diyttrium carbide electride was studied in revPBE+D3, where its calculated band gap Eg equals 0.00 eV. Experiment gives it a band gap of 0 eV (metallic, no gap).
Within RPBE, copper(I) thiocyanate [Pbca, #61] is found to have a cell volume per atom of 17.9 Å^3/atom. When CuSCN (Pbca) is measured, the volume is 16.53 Å³/atom (diffraction).
K2Hg3Sn2S8 [Aea2] (on the r2SCAN+rVV10 structure) was studied in GLLB-SC, where its calculated band gap Eg equals 2.41 eV. Experimentally, K2Hg3Sn2S8 (Aea2) has a band gap of 2.39 eV (α, orthorhombic).
CdIn2S4 [Fd-3m] was studied in LDA, where its electronic dielectric constant equals 7.51. In experiments on CdIn2S4 (Fd-3m), the electronic permittivity is 6.5.
SrMgSnSe₄ [Fdd2, #43] was studied in LAK, where its cell volume per atom equals 30.3 Å^3/atom. Experiment gives SrMgSnSe4 (Fdd2) a volume of 28.47 Å³/atom (293 K, diffraction).
indium(III) chloride [C2/m, #12] was studied in HSE, where its unit cell dimension a equals 6.519 angstrom, its b equals 11.286 angstrom, its cell parameter along the c axis equals 7.255 angstrom and its ∠(a, c) equals 107.26 °. Measurements on it find a = 6.415, b = 11.09, c = 6.292 Å (229.99 K, X-ray diffraction, on the paper's own axes).
Within r²SCAN+D3, monoclinic MoO2 [P21/c] is found to have a unit cell dimension a of 5.522 angstrom, a b of 4.865 angstrom, a cell parameter along the c axis of 5.624 angstrom and a ∠(a, c) of 120.21 °. When it is measured, a = 4.86, c = 2.79 Å (distorted rutile, rutile-type tetragonal cell of distorted structure, on the paper's own axes).
Within BLYP, orthorhombic potassium thioantimonate (remark: the highest polar mode's) is found to have a zone-centre transverse optical phonon frequency of 338 cm^-1.
clinopyroxene LiCrGe₂O₆ [P2₁/c, #14] was studied in vdW-DF2, where its unit cell dimension a equals 9.805 angstrom, its b equals 8.941 angstrom, its cell parameter along the c axis equals 5.480 angstrom and its ∠(a, c) equals 103.06 °. In the lab, it shows a = 9.792, b = 8.715, c = 5.335 Å (monoclinic pyroxene, low-temperature, 2 K, neutron powder diffraction, on the paper's own axes).
Within revPBE, EuOs4Sb12 [Im-3] is found to have a ΔEf of -0.12 eV atom⁻¹.
rutile lead dioxide was studied in HSE06+D3, where its calculated band gap Eg equals 0.31 eV. In the lab, it shows an optical gap of 1.7 eV (β).
TiRh₃ [Pm-3m, #221] was studied in revPBE, where its unit cell dimension a equals 3.866 angstrom. Measurements on TiRh3 (Pm-3m) find a = 3.845 Å (annealed at 600 to 900 C).
diaoyudaoite (sodium beta-alumina) was studied in HSE06+D3, where its calculated band gap Eg equals 6.60 eV. As measured, it has a band gap of 6.0 eV (β-alumina).
C14 ScMn₂ was studied in revTPSS, where its cell volume per atom equals 13.6 Å^3/atom.
Within BLYP, 1T-titanium ditelluride (remark: it relaxed far from the starting structure) is found to have a net spin moment of 0.00 μ_B/atom.
Within PBEsol with ACBN0's U's, Cs2TlAgBr6 [Fm-3m] (on the HSE06 structure) is found to have a calculated band gap Eg of 0.00 eV. In the lab, it shows a band gap of 0.95 eV (double perovskite, direct, parity-forbidden transition).
magnesium oxide was studied in vdW-DF3-opt2, where its effective isotropic shear modulus μ equals 127 GPa, its polycrystalline elastic modulus E equals 300 GPa, its isotropic transverse contraction ratio equals 0.182, its C11 equals 292 GPa, its C12 equals 89.2 GPa and its C13 equals 89.2 GPa. In experiments on it, the shear modulus is 130 GPa (periclase, 298 K), the Young's modulus is 320 GPa (cubic), the Poisson's ratio is 0.175, the C11 is 286 GPa (single crystal, 293 K, ultrasonic) and the C12 is 93 GPa (periclase, single crystal, 298 K).
neodymium phosphate [P2₁/c, #14] was studied in HSE06+D3 (remark: 4f levels left out), where its calculated band gap Eg equals 7.60 eV.
Within PBE0, half-Heusler MnNiSb [F-43m, #216] is found to have a cell volume per atom of 17.3 Å^3/atom. As measured, MnNiSb (F-43m) has a volume of 17.16 Å³/atom (diffraction).
hauerite (MnS2) [Pa-3] was studied in RPBE, where its C33 equals 90.1 GPa, its C44 equals 32.6 GPa and its C66 equals 32.6 GPa.
Within GGA-PBE, hexagonal InGaO3 [P63/mmc] is found to have a ΔEf of -1.69 eV atom⁻¹.
Rb₃Nb₂AsSe₁₁ [Cc, #9] was studied in r²SCAN, where its unit cell dimension a equals 15.257 angstrom, its b equals 13.575 angstrom, its cell parameter along the c axis equals 10.154 angstrom and its ∠(a, c) equals 99.24 °.
Within GGA-PBEsol, rhombohedral zinc germanate is found to have a calculated band gap Eg of 2.07 eV. In the lab, it shows a band gap of 4.68 eV.
NaMgF3 [Pnma] was studied in r²SCAN, where its ΔEf equals -3.51 eV atom⁻¹. When NaMgF3 (Pnma) is measured, the formation enthalpy is -1702 kJ/mol, or -3.527 eV/atom (powder, 298 K, precipitation calorimetry).